r2SCAN+D3(BJ)-ATM run on α-Si3N4, ε_biax = -2.4% in the (0001) plane finished: volume = 10 Å³/atom; vs experiment: unstrained Si3N4 (P31c): volume 10.49 Å³/atom (diffraction)
PBE run on Heusler MgNi2In (space group Fm-3m, No. 225), ε_biax = -1.5% in the (001) plane finished: volume = 15 Å³/atom
LDA run on CoPd3Ge2Si2 (space group Pm, No. 6), 3 GPa finished: volume = 14 Å³/atom
PET-OMat-S (machine-learned potential) run on LaRhAs (space group I4_1md, No. 109), uniaxial strain ∥ [110]: +1.5% finished: volume = 22 Å³/atom; vs experiment: unstrained LaRhAs (I41md): volume 21.84 Å³/atom (diffraction)